Computed values

With PBE, we obtain for rhombohedral LaScO₃ (R-3c, no. 167) (2 GPa) a mh* (harmonic average over directions) of 0.833 m0.
Calculations on monoclinic Ta₃VO₁₀ (Pm, no. 6) with MACE-MPA-0 (machine-learned potential) yield a softest optical mode frequency at q = 0 (negative if unstable) of -124.3 1/cm.
Calculations on Sn4S5Se3 (Cm) (-1.6% uniaxial strain along [100]) with PBE yield a computed band-gap energy of 0.56 eV. Experimentally, unstrained SnS1.25Se0.75 (alloy, P-3m1) has an optical gap of 1.71 eV (300 K, piezoreflectance).
With SCAN, we obtain for cubic ordered GaSb₀.₂₅As₀.₇₅ (P-43m, no. 215) (-3% uniaxial strain parallel to [110]) (remark: doubtful: the gap is so narrow that the bands may be crossed or inverted) a computed lowest direct band-gap energy E_dir of 0.026 eV. Experimentally, GaSb0.25As0.75 (alloy, F-43m) has a band gap of 1.08 eV (film, 300 K, photoemission).
With B3LYP+D4, we obtain for trigonal ordered Cd₀.₅Zn₀.₅O (P3m1, no. 156) (lattice fixed to that of MgZnO₂) a computed lowest direct band-gap energy E_dir of 1.927 eV.
Calculations on tetragonal KGaF₄ (I-4m2, no. 119) with PET-MAD-S 1.6+D3(BJ) (machine-learned potential) yield a volume of 15.4 Å3/atom. As measured, KGaF4 (Pnma) has a volume of 14.56 Å³/atom (diffraction).
With LAK, we obtain for zinc-blende GaSb a Hill shear modulus of 37.78 GPa, a Young's modulus (Voigt–Reuss–Hill average) of 91.41 GPa, a C11 of 87.59 GPa, a C12 of 34.89 GPa and a C44 of 48.11 GPa. Experimentally, it has a shear modulus of 34 GPa (polycrystal, 298 K), a Young's modulus of 85 GPa (polycrystal, 298 K), a C11 of 89.7 GPa (302 K, ultrasonic pulse-echo), a C12 of 40.26 GPa (zincblende, 298 K) and a C44 of 44.8 GPa (302 K, ultrasonic pulse-echo).
Calculations on monoclinic Li₄YTaO₆ (C2, no. 5) with SevenNet-0 (machine-learned potential) (remark: without LO-TO splitting) yield a top zone-centre optical mode of 723 1/cm.
Calculations on Co3PtSi4 (R3) (+1.2% shear strain between [0001] and [1-100]) with PBEsol yield a mean nearest-neighbour (NN) spacing of 2.346 angstrom, a smallest first-neighbour distance of platinum of 2.412 angstrom and a distance from Pt to its farthest first-shell neighbor of 2.792 angstrom.
Calculations on cubic ReAg (Pm-3m, no. 221) with PBE (remark: doubtful: the cell is unstable against strain in DFT) yield a C11 of 140.8 GPa, a C12 of 259.1 GPa and a C44 of 181.4 GPa.
Calculations on trigonal SiC (P3m1, no. 156) (+3% [0001] uniaxial strain, lateral dimensions fixed) with PBEsol yield a static k value of 10.7. Experiment gives unstrained SiC (alpha, wurtzite, P63mc) a static permittivity of 10.2 (300 K).
With GFN1-xTB (tight binding), we obtain for a sheet of NbWS2Se2 (+0.75% biaxial strain in its plane) a computed band-gap energy of 0.00 eV.
With PET-OMat-S (machine-learned potential), we obtain for orthorhombic PdNi₄Si₁₀ (Immm, no. 71) a Hill shear modulus of 32.51 GPa, a Young's modulus (Voigt–Reuss–Hill average) of 90.71 GPa, a VRH Poisson's ratio of 0.395, a speed of sound (longitudinal, polycrystalline) of 6.151 km/s, a transverse acoustic velocity vT in polycrystalline form of 2.562 km/s and a Debye characteristic temperature from elastic data of 358.9 K.
Calculations on tetragonal Ba₂SnTiO₆ (P4/mmm, no. 123) (-0.5% uniaxial strain parallel to [100]) with PET-OMat-S (machine-learned potential) yield a volume of 13.9 Å3/atom.
With MACE-MPA-0 (machine-learned potential), we obtain for monoclinic ScCu₃In₂O₆ (C2/m, no. 12) (under biaxial strain of +2.4% in the (001) plane) an E_strained − E_unstrained of 7.917 meV per atom and an average of the two in-plane principal stresses (tension taken as positive) of 3.665 GPa.
Calculations on cubic LiAg₂Sb (Fm-3m, no. 225) with MACE-MPA-0 (machine-learned potential) yield a volume of 19.1 Å3/atom.